First-principles data

AM05 predicts that AlBaCl2GaO3 (space group P-62c) has an electron effective mass m* of 0.36 m_0.

DFT (PBEsol) gives FeMnPd3Pt3 (space group P2/m) an average volume per atom of 14.3 A^3/atom.

DFT (PBE) gives CuAu-ordered Ga2PAs (space group P-4m2) (remark: without LO-TO splitting) a top zone-centre optical mode of 338 1/cm.

DFT (r2SCAN) predicts that LiMnS2 (space group C2/m) (remark: not the ground state) has an average volume per atom of 16.1 A^3/atom.

DFT (PBE) predicts that Ca2HfO6Zr (space group P4/mmm) has a calculated electronic band gap of 3.47 eV.

DFT (PBEsol) gives PbSb2O6-type calcium metaantimonate (space group P-31m) ((10-10)-plane biaxial strain: +2.4%) a harmonic mean of the directional hole effective masses of 3.507 m_0, a ΔE vs. the undeformed cell of 7.845 meV/atom and a ⟨σ∥⟩ (tension positive) of 3.876 GPa.

Experiment gives ZnSe (F-43m) a bulk modulus of 62.4 GPa. PET-OMat-S (machine-learned potential) predicts that zinc-blende ZnSe (space group F-43m) has a B0 of 56 GPa.

DFT (PBE) predicts that Cs2F6Nb (space group P-3m1) has a mean density of states in a window of roughly ±0.2 eV centred on EF of 1.141 states/eV per atom.